Calculated properties

## orthorhombic Y₂NiPdAs₂ [Pmc2₁, orthorhombic], +1.6% uniaxial strain parallel to [010]
TASK results
density of states within about 0.4 eV of the Fermi level: 0.280 states/eV per atom

## Ta4Nb3 [P6/mmm]
r²SCAN results
bulk modulus: 190 GPa

## delta-WN [P-6m2], +4.5% uniaxial strain along [0001]
r²SCAN results
volume: 10.4 Å³/atom
experimental value: unstrained WN (P-6m2): volume 10.23 Å³/atom (diffraction)

## monoclinic LiFeBr₂I₂ [C2, monoclinic], biaxial ε∥ = +1.5%, (001) plane
GGA-PBEsol results
net moment: 0.00 μB/atom

## cubic MgTaCo₂ [Fm3̄m, cubic], constrained to the MgZrCo₂ lattice
GGA-PBEsol results
bulk modulus: 138 GPa

## tetragonal Nb₃Pb₂ [P4/mbm, tetragonal]
GGA-PBEsol results
volume: 20.4 Å³/atom

## monoclinic Na₂ScBiSe₂S₂ [P2/m, monoclinic], biaxial ε∥ = +0.5%, (001) plane
SevenNet-0+D3(BJ) (machine-learned potential) results
energy relative to the unstrained cell: 0.310 meV/atom
mean in-plane stress, positive in tension: 0.425 GPa

## orthorhombic BeHg₂SSe₂ [Imm2, orthorhombic]
r²SCAN results
volume: 23.8 Å³/atom

## tetragonal MoPd₈ [I4/mmm, tetragonal], biaxial ε∥ = -1.5%, (001) plane
GFN1-xTB (tight binding) results
energy relative to the unstrained cell: 2.906 meV/atom
mean in-plane stress, positive in tension: -2.115 GPa

## monoclinic C₂N₄O₄Te₃ [C2/c, monoclinic], pressure: 6 GPa
HSE06+D3 results
calculated smallest direct gap: 0.609 eV

## triclinic C₄H₁₀Se [P1, triclinic], under biaxial strain of +1.5% in the (010) plane, other dimensions fixed
rVV10 results
hole mass (harmonic mean over directions): 5.738 m_e

## RbPbRhF6 [F-43m]
MS2 results
remark: doubtful: it includes the strain energy of another functional's geometry
energy of formation: -2.01 eV/atom

## NbCo2Ag [P4/mmm], P4/mmm order with 33% unlike pairs
r²SCAN results
density: 9.582 g/cm³
mean distance to the nearest neighbour: 2.581 Å

## trigonal HgZn₃S₃Se [P3m1, trigonal]
PET-OMAD-S (machine-learned potential) results
lowest optical phonon at the zone centre (negative if imaginary): 15.84 cm⁻¹

## rhombohedral MnNbO₃ [R3̄c, rhombohedral]
GGA-PBEsol results
energy of formation: -2.00 eV/atom

## BeSiN2 [P3m1]
r²SCAN results
calculated band gap: 3.45 eV

## tetragonal Cu₂SiSe₄ [I4̄2m, tetragonal]
SevenNet-0 (machine-learned potential) results
energy of formation: -0.25 eV/atom

## hexagonal NpN [P6₃mc, hexagonal]
r2SCAN+SOC results
net moment: 1.92 μB/atom
experimental value: NpN (NaCl type, Fm-3m): saturation moment per atom 0.7 μB

## rock-salt TlCl, biaxial ε∥ = -2%, (110) plane
GGA-PBEsol results
volume: 31.1 Å³/atom
experimental value: unstrained TlCl (Pm-3m): volume 29.68 Å³/atom (diffraction)

## rhombohedral HgGa₄As₄Se [R3m, rhombohedral], +2.4% uniaxial strain parallel to [11̄00]
GGA-PBEsol results
energy relative to the unstrained cell: 3.691 meV/atom
uniaxial stress, positive in tension: 2.156 GPa

## MgZnGa2Al2O8 [Imm2], -1.5% biaxial strain in the (001) plane
mTASK results
median energy of the optical transitions: 14.56 eV

## rhombohedral MgLa₂ZrO₆ [R3̄, rhombohedral], biaxial ε∥ = +1.5%, (0001) plane
M06-HF results
calculated smallest direct gap: 13.02 eV
median energy of the optical transitions: 17.77 eV

## trigonal Co₂Pt [P3̄m1, trigonal], biaxial ε∥ = +2%, (0001) plane
PBEsol+SOC results
net moment: 1.24 μB/atom

## orthorhombic Ca₂GeSe₄ [Cmmm, orthorhombic], constrained to the Ca₂SnSe₄ lattice
GGA-PBEsol results
reflectance at 589 nm: 20.37 %
refractive index at 589 nm: 2.584
extinction coefficient at 589 nm: 0.368
refractive index at 193 nm: 1.518
extinction coefficient at 193 nm: 2.258